With DD-r²SCANH, we obtain for K2NiF4-type barium orthostannate (uniaxial strain ε = +4.5% along [100]) a calculated minimum direct band gap of 5.506 eV.

With WC, we obtain for Al5As3Sb2 (Imm2, no. 44) (biaxially strained by +3% in the (001) plane) a calculated minimum direct band gap of 0.802 eV.

Calculations on NaCuC2 (P4/mmm, no. 123) (uniaxial strain ε = +0.5% along [100]) with mBEEF yield a calculated minimum direct band gap of 1.523 eV.

Calculations on PNO (Cc, no. 9) (biaxially strained by -1.5% in the (001) plane) with HSE12s yield a calculated minimum direct band gap of 7.593 eV.

With HSE06 hybrid DFT, we obtain for Ag4S3O3 (P1, no. 1) (biaxially strained by +1% in the (100) plane) a calculated minimum direct band gap of 0.914 eV.

Calculations on 2H-tungsten diselenide with HISS yield a calculated minimum direct band gap of 2.000 eV. Measurements on it find a smallest direct gap of 1.62 eV (300 K, piezoreflectance).

Calculations on SrSb2SnO6 (R3, no. 146) (pressure: 4 GPa) with DFT (PBEsol) yield a calculated minimum direct band gap of 2.554 eV.

Calculations on ZnYGaSe2STe (P1, no. 1) (lattice fixed to that of ZnInGaSe2STe) with PBEsol+U yield a calculated minimum direct band gap of 1.849 eV.

With HISS, we obtain for AgNCO (P2_1/m, no. 11) (+2% (001) biaxial strain, out-of-plane dimension fixed) a calculated minimum direct band gap of 5.338 eV.

With DD-r²SCANH, we obtain for Mg2AgInSe4 (I-42m, no. 121) a calculated minimum direct band gap of 2.702 eV.

Calculations on ScNbO4 (C2/c) with HSE06 hybrid DFT yield a calculated minimum direct band gap of 5.061 eV. Experimentally, ScNbO4 (monoclinic wolframite-type, P2/c) has a band gap of 4.8 eV (powder, UV-vis diffuse reflectance).

Calculations on H4PbNCl3 (R3, no. 146) with DFT (PBEsol) yield a calculated minimum direct band gap of 2.897 eV.

With PBEsol+D3(BJ), we obtain for Cu2SiS3 (Cmc2_1, no. 36) (biaxially strained by -3% in the (001) plane) a calculated minimum direct band gap of 1.306 eV. Experiment gives unstrained Cu2SiS3 (Cc) a band gap of 2.56 eV (powder).

Calculations on PbSnSSe (R3m) (+1.6% uniaxial strain along [1-100], other dimensions held) with r²SCAN+rVV10 (remark: doubtful: the gap is so narrow that the bands may be crossed or inverted) yield a calculated minimum direct band gap of 0.114 eV.

With HSE06 hybrid DFT, we obtain for Li3AgGe2O6 (P2_1, no. 4) a calculated minimum direct band gap of 3.070 eV.

Calculations on Rb2PbCd2Se4 (C2/m, no. 12) (uniaxial strain ε = +1% along [010]) with DD-RSH-CAM yield a calculated minimum direct band gap of 2.949 eV.

Calculations on InAl2NAs2 (P3m1, no. 156) (biaxially strained by -1.5% in the (0001) plane) with SCAN0 yield a calculated minimum direct band gap of 0.904 eV, an elastic strain energy of 6.496 meV per atom and an avg. in-plane stress (+ = tension) of -3.345 GPa.

Calculations on CuCdAlTe3 (Cm) with TASK yield a calculated minimum direct band gap of 1.603 eV.

Calculations on ZnCd2C3N6 (C2/m, no. 12) (pressure: 16 GPa) with SCAN yield a calculated minimum direct band gap of 3.166 eV.

Calculations on MgCd2STe2 (P3m1) with DFT (PBEsol) yield a calculated minimum direct band gap of 0.722 eV.

Calculations on InGa2Al3As6 (P3m1, no. 156) (+4.5% (0001) biaxial strain, out-of-plane dimension fixed) with DFT (PBEsol) yield a calculated minimum direct band gap of 0.177 eV.

Calculations on Mg2OS (Pmmn) (at 4 GPa) with HSE06 hybrid DFT yield a calculated minimum direct band gap of 4.341 eV.

Calculations on Mg3ZnS3Te (Pm) with DFT-LDA yield a calculated minimum direct band gap of 1.809 eV.

Calculations on Li2GeSe3 (Imm2, no. 44) with HSE06 hybrid DFT yield a calculated minimum direct band gap of 1.592 eV.

Calculations on KNaTeBr6 (P312, no. 149) (uniaxial strain ε = -0.5% along [11-20]) with DFT-LDA yield a calculated minimum direct band gap of 2.428 eV.

Calculations on CdAl4Sb4S (R3m, no. 160) with HSE06 hybrid DFT yield a calculated minimum direct band gap of 1.352 eV.

With r2SCAN meta-GGA, we obtain for AcHgO6I (P312, no. 149) a calculated minimum direct band gap of 2.139 eV.

With r²SCAN0, we obtain for brookite TiO2 (Pbca) (+2.25% shear strain between [100] and [001]) a calculated minimum direct band gap of 4.965 eV, an elastic strain energy of 2.006 meV per atom and a shearing stress of 2.716 GPa. Experiment gives unstrained TiO2 (brookite, Pbca) a band gap of 3.0 eV.

Calculations on NaSbTe2 (P4mm) with DFT-LDA yield a calculated minimum direct band gap of 0.157 eV. As measured, NaSbTe2 (alloy, Fm-3m) has a band gap of 0.47 eV.

Calculations on LaBiO3 (R-3, no. 148) (pressure: 2 GPa) with HSE06 hybrid DFT yield a calculated minimum direct band gap of 3.960 eV.

Calculations on SrCaSn2O6 (Imm2) (on the lattice of SrPbSn2O6) with HSE06 hybrid DFT yield a calculated minimum direct band gap of 3.391 eV.

With HSE06 hybrid DFT, we obtain for Cd3Zn2S4Se (R3m, no. 160) (uniaxial [11-20] strain of -1.5%, laterally clamped) a calculated minimum direct band gap of 1.710 eV, an elastic strain energy of 1.573 meV per atom and a longitudinal stress in uniaxial tension (+) or compression (−) of -1.419 GPa.